Formula & Symmetry & Case & experimental value & Method & Remark & Result \\
\hline
WVS3Se & P3m1 & Cr substituting for V, 1 in 4 & - & r2SCAN+rVV10 & - & electronic density of states near the Fermi level (within about 0.4 eV) 0.215 states/eV per atom; spin polarization around the Fermi energy -55.91 %; net spin magnetic moment per cell 2.721 Bohr magnetons; largest single-site spin moment (m_max) 1.738 Bohr magnetons \\
SnGe5Si2 & R3m & neutral Si_Ge center (site 4 of 5), simulation box of 32 atoms & - & GFN1-xTB (tight binding) & - & electronic density of states near the Fermi level (within about 0.4 eV) 0.102 states/eV per atom \\
Al3V3N8 & P-6 & - & - & DFT-PBEsol & doubtful & electronic density of states near the Fermi level (within about 0.4 eV) 0.161 states/eV per atom \\
Li4Na2HgPb & P4/mmm & neutral Na_Pb center, simulation box of 32 atoms & - & DFT-r2SCAN & - & electronic density of states near the Fermi level (within about 0.4 eV) 0.368 states/eV per atom \\
Co2B & I4/mcm & - & ordered moment = 0.764 μB (for Co, saturation magnetization) & PW91 & - & electronic density of states near the Fermi level (within about 0.4 eV) 1.043 states/eV per atom; spin polarization around the Fermi energy -47.68 %; largest single-site spin moment (m_max) 0.973 Bohr magnetons \\
Cu4SbAs & P4mm & P_As center, doped at 1 in 4, biaxially strained by +2.25% in the (001) plane & - & DFT-PBE & - & electronic density of states near the Fermi level (within about 0.4 eV) 0.327 states/eV per atom \\
Si5C3 & Pm & - & - & PBEsol+D3(BJ) & - & electronic density of states near the Fermi level (within about 0.4 eV) 0.145 states/eV per atom \\
Be2YN2Br & P-6m2 & - & - & DFT-PBE & doubtful & electronic density of states near the Fermi level (within about 0.4 eV) 0.282 states/eV per atom \\
CuZnAl4 & I422 & Cd_Cu center, substitution level 1/4 & - & RPBE & - & electronic density of states near the Fermi level (within about 0.4 eV) 0.280 states/eV per atom \\
PtCuAl3 & P3m1 & - & - & revPBE & - & electronic density of states near the Fermi level (within about 0.4 eV) 0.214 states/eV per atom \\
TaNb2CN2 & Immm & Hf substituting for Nb, 25% Hf & - & RPBE & - & electronic density of states near the Fermi level (within about 0.4 eV) 0.374 states/eV per atom \\
MgSc & R-3m & neutral v_Mg center, simulation box of 32 atoms & - & DFT-PBEsol & - & electronic density of states near the Fermi level (within about 0.4 eV) 1.172 states/eV per atom \\
Au & - & - & - & DFT-r2SCAN & - & electronic density of states near the Fermi level (within about 0.4 eV) 0.281 states/eV per atom \\
TaTi3Si4 & Pmmm & W substituting for Ti (site 2 of 3), 1 in 12 & - & DFT-r2SCAN & - & electronic density of states near the Fermi level (within about 0.4 eV) 0.525 states/eV per atom \\
SnGe4C & P3m1 & - & - & DFT (LDA) & - & electronic density of states near the Fermi level (within about 0.4 eV) 0.147 states/eV per atom \\
Ta3Nb3PN5 & C2 & - & - & DFT-PBEsol & - & electronic density of states near the Fermi level (within about 0.4 eV) 0.105 states/eV per atom; excess enthalpy over a mechanical mixture of C2 TaNbP2 and C2 TaNbN2 176.3 meV atom⁻¹ \\
LiBa3N & P63/mmc & Al_Li center, substitution level 1/6 & - & DFT-r2SCAN & - & electronic density of states near the Fermi level (within about 0.4 eV) 0.722 states/eV per atom \\
Nb2W2S5Se3 & P3m1 & substitutional vanadium impurity at the W site (next to 3 S and 3 Se), doped with 12.5% vanadium & - & PBE+D3(BJ) & - & electronic density of states near the Fermi level (within about 0.4 eV) 0.441 states/eV per atom \\
BaPd2SbBi & Pmm2 & Au_Pd center (site 1 of 4), doped with 25% gold & - & DFT-r2SCAN & - & electronic density of states near the Fermi level (within about 0.4 eV) 0.438 states/eV per atom \\
hcp Y & - & neutral Y_i center, simulation box of 36 atoms & - & DFT-PBEsol & - & electronic density of states near the Fermi level (within about 0.4 eV) 1.522 states/eV per atom \\
IrPd2Ni3Si3 & Amm2 & - & - & DFT-r2SCAN & - & electronic density of states near the Fermi level (within about 0.4 eV) 0.370 states/eV per atom; excess enthalpy over a mechanical mixture of P-62m PdNiSi and P-62m IrNiSi -5.204 meV atom⁻¹ \\
HfTi3 & P4/mmm & substitutional vanadium impurity at the Hf site, substitution level 1/8 & - & DFT-r2SCAN & - & electronic density of states near the Fermi level (within about 0.4 eV) 1.481 states/eV per atom \\
Ti3MoW2Se12 & P-62m & - & - & DFT (LDA) & doubtful: the average over energy may be far from the value at the Fermi level itself, and can even change the other way & electronic density of states near the Fermi level (within about 0.4 eV) 0.295 states/eV per atom \\
Mg12CdAgIn2 & I4/mmm & - & - & DFT-PBE & - & electronic density of states near the Fermi level (within about 0.4 eV) 0.411 states/eV per atom; excess enthalpy over a mechanical mixture of P4/mmm Mg6AgIn and P4/mmm Mg6CdIn 1.558 meV atom⁻¹ \\